First-principles data

According to PBE, PbCl2 in P42/mnm, No. 136 has a mean atomic volume of 34.6 Å³/atom. In the lab, PbCl2 (Pnma) shows a volume of 25.91 Å³/atom (diffraction).
According to PBE, KWN2F in P4/mmm has a mean atomic volume of 13.5 Å³/atom.